WC run on cubic SrSnO₃ (Pm3̄m) finished: cell volume per atom = 13.6 Å³/atom [lab value: SrSnO3 (Pnma): volume 13.13 Å³/atom (diffraction)]
DFT (PBE) run on Zr₄CN₃ (Cmmm) finished: cell volume per atom = 12.5 Å³/atom
DFT (PBE) run on Ga₂AlP₂Sb (Imm2) finished: cell volume per atom = 23.7 Å³/atom
DFT (PBE) run on AgSn₂ (P6/mmm) finished: cell volume per atom = 24.9 Å³/atom
PET-OMat-S (machine-learned potential) run on AuCuCo₂As₂ (P4̄m2) finished: cell volume per atom = 14.6 Å³/atom
r2SCAN meta-GGA run on B2AsN (P-4m2) finished: cell volume per atom = 9.6 Å³/atom
MS2 run on cubic perovskite CsCdCl₃ finished: cell volume per atom = 29.2 Å³/atom [lab value: volume 28.12 Å³/atom (diffraction)]
DFT (PBEsol) run on WMo₅ (P2/m), uniaxial strain ∥ [100]: -1.5% finished: cell volume per atom = 15.3 Å³/atom